Computed values

alpha-CuN3, on the r2SCAN structure / an optimally tuned hybrid with spin-orbit coupling / computed minimum direct band gap 2.96 eV; vs lab value: band gap 4.17 eV
monoclinic K4Ge(P2S6)2 (C2/c), on the r2SCAN+rVV10 structure / G0W0@r²SCAN / computed minimum direct band gap 4.00 eV
CrF2 (P21/c) / HSEsol / computed minimum direct band gap 3.86 eV
rock-salt LiBr (Fm-3m), on the r2SCAN structure / G0W0@PBE / computed minimum direct band gap 7.36 eV; vs lab value: band gap 7.6 eV (NaCl structure)
baddeleyite (ZrO2) / DFT-PBEsol / computed minimum direct band gap 3.64 eV; vs lab value: smallest direct gap 5.3 eV (monoclinic, electron energy loss spectroscopy)
trigonal Mg3Sb2, on the r2SCAN+rVV10 structure / G0W0@PBE / computed minimum direct band gap 1.81 eV
Ruddlesden-Popper Sr2TiO4 (I4/mmm), on the r2SCAN structure / an optimally tuned hybrid with spin-orbit coupling / computed minimum direct band gap 4.20 eV
Sr2SnSe5 (P21212), on the r2SCAN+rVV10 structure / B3LYP / computed minimum direct band gap 2.15 eV
rhombohedral SbI3, on the r2SCAN+rVV10 structure / CAM-B3LYP / computed minimum direct band gap 4.96 eV; vs lab value: band gap 2.2 eV
chrysoberyl (BeAl2O4), on the r2SCAN structure / G0W0@PBE / computed minimum direct band gap 9.54 eV; vs lab value: band gap 9.0 eV (chrysoberyl, single crystal)
orthorhombic perovskite BaZrS3, on the r2SCAN+rVV10 structure / QSGW with the vertex / computed minimum direct band gap 2.20 eV; vs lab value: band gap 1.81 eV (distorted perovskite, ceramic, 300 K, photoluminescence)
monoclinic LiNb3O8 (P21/c) / DFT-PBE / computed minimum direct band gap 3.22 eV; vs lab value: band gap 3.71 eV (powder, diffuse reflectance)
rutile MgF2 (P42/mnm) / HSEsol / computed minimum direct band gap 9.43 eV; vs lab value: optical gap 11.8 eV (single crystal)
rock salt KF, on the r2SCAN structure / hybrid DFT (HSE06) / computed minimum direct band gap 8.26 eV; vs lab value: band gap 10.8 eV
defect chalcopyrite HgGa2Se4 (I-4) / HSEsol / computed minimum direct band gap 1.85 eV; vs lab value: smallest direct gap 1.95 eV (thiogallate, 300 K, optical)
orthorhombic Ba2HgS5 (Pnma) / RPBE / computed minimum direct band gap 1.71 eV